DFT results

crystal & symmetry & system & measured & theory & V/N [A^3/atom] \\
\hline
hexagonal WMoS$_4$ & P$\bar{6}$m2 & - & - & rVV10 & 18.6 \\
tetragonal NaCuTe & P4/nmm & - & volume 22.73 Å³/atom (diffraction) & DFT (PBEsol) & 22.0 \\
A-type Sc$_2$O$_3$ & - & - & Sc2O3 (Ia-3): volume 11.80 Å³/atom (diffraction) & DFT (PBEsol) & 10.8 \\
tetragonal Ge$_9$Si & I$\bar{4}$m2 & under biaxial strain of +1.2% in the (001) plane & - & GFN1-xTB (tight binding) & 24.4 \\